Calculated properties

Crystal, Space group, Case, Method, Remark, Result, expt.
TaTiSi, P4/nbm, 2 + 2 superlattice, HSE03, -, average DOS within approximately ±0.4 eV of the Fermi level 0.464 states/eV per atom, -
C15 TaV2, "Fd-3m, No. 227", -, vdW-DF2, -, V/N 15.9 Å³ per atom, volume 15.29 Å³/atom (diffraction)
rhombohedral ordered Y2CSe0.5S0.5, "R3m, No. 160", 2/2 superlattice, r2SCAN meta-GGA, -, E_form -1.45 eV atom⁻¹, -
cubic Pd2Si, "Fm-3m, No. 225", -, r2SCAN meta-GGA, -, compression modulus 176 GPa, -
orthorhombic LaPtGe2, "Cmcm, No. 63", -, DFT (PBEsol), -, E_form -0.98 eV atom⁻¹, -
monoclinic Mg2YLuAu4Zn4, "P2/m, No. 10", 1/1 superlattice, vdW-DF-cx, doubtful: it includes the strain energy of another functional's geometry, E_form -0.55 eV atom⁻¹, -
Ag2SnAs2, P-3m1, -, DFT-LDA, -, average DOS within approximately ±0.4 eV of the Fermi level 0.428 states/eV per atom, -
monoclinic ordered Ag2SiTe0.5S0.5Se2, "Cm, No. 8", 1/1 superlattice, DFT-LDA, -, E_form -0.19 eV atom⁻¹, -
Nb2Cd3Ir3, R-3m, 1 + 1 superlattice, vdW-DF-cx, -, E_form 0.06 eV atom⁻¹, -
orthorhombic ordered In0.5Ga0.5P0.5Sb0.5, "P222_1, No. 17", -, HSE06 hybrid DFT, -, calculated band gap E_g 0.50 eV, -
orthorhombic Pd3Sn, "Pmmn, No. 59", -, DFT (PBEsol), -, average DOS within approximately ±0.4 eV of the Fermi level 0.407 states/eV per atom, -
orthorhombic Ba2Au2GaSn, "Pmc2_1, No. 26", 1/1 superlattice, DFT-LDA, -, calculated band gap E_g 0.00 eV, -
monoclinic ordered KZr0.5Ti0.5O3, "P2/m, No. 10", 2/2 superlattice, LAK, doubtful: it includes the strain energy of another functional's geometry, E_form -2.69 eV atom⁻¹, -
rhombohedral V2Ru3Ir3, "R-3m, No. 166", 1/1 superlattice, MACE-MPA-0 (machine-learned potential), -, VRH shear modulus G 179.0 GPa; VRH-averaged elastic modulus E 449.8 GPa; ν (Hill average) 0.257; longitudinal acoustic velocity (polycrystalline average) 6.136 km/s; transverse elastic wave velocity in the polycrystal 3.512 km/s; Debye temperature Θ_D from the average sound velocity 481.5 K, -
monoclinic Ba3STeSe, "P2/m, No. 10", 1/1 superlattice, DFT (PBEsol), -, E_form -1.95 eV atom⁻¹, -
Sc2Se3, -, "sheet, two layers, parallel, Se over a deeper Se", N12-SX, -, calculated band gap E_g 2.25 eV, -